Simulation summary

orthorhombic perovskite calcium titanate / r2SCAN meta-GGA / average volume per atom: 11.1 Å³/atom [measured: volume = 11.17 Å³/atom (diffraction)]
Ba2Pd2Al3 in C2/m, #12, V_Pd^{0} defect, Pd-rich / r2SCAN meta-GGA / unrelaxed E_form: 2.59 eV / change in total magnetic moment: 0.0 μB
SiO2, H migration by the interstitial mechanism, α-quartz, charge -1 / r2SCAN meta-GGA (remark: this method missed its lab check) / energy barrier to migration along [0 0 1]: 0.29 eV
palladium(II) disulfate (PdS2O7) in P21/c, #14, (100) face, top layer Pd, then a half layer of O and O, from the bulk band edges / HSE06 hybrid DFT / E_vac − E_VBM: 8.87 eV
β-gallium oxide in C2/m, #12, Ge_Ga–V_Ga / HSE06 hybrid DFT (remark: v_Ga can rearrange into a lower defect) / E_bind (Fermi energy at the conduction band edge, > 0 is attractive): 1.77 eV / E_bind (neutral defects, > 0 is attractive): 3.54 eV
SrBi2Nb2O9 in Cmc21, interstitial H, in the growth that favours it most / r²SCAN with HSE06 band edges / E_form at the VBM (q = +1): -2.07 eV / E_form at the VBM (q = 0): 1.32 eV
CoRh2Se4(20-1) surface in C2/m, #12, top layer Se, then Rh, Se and Co / r2SCAN meta-GGA / E_vac − EF: 4.99 eV
W0.744Hf0.256S2 in R3m, #160, configurationally random alloy / r²SCAN+rVV10 (remark: The semilocal gap was 0.11 eV narrower at other k-points than at the end members' valleys, so the gap is too wide by about that) / E_form: -1.02 eV per atom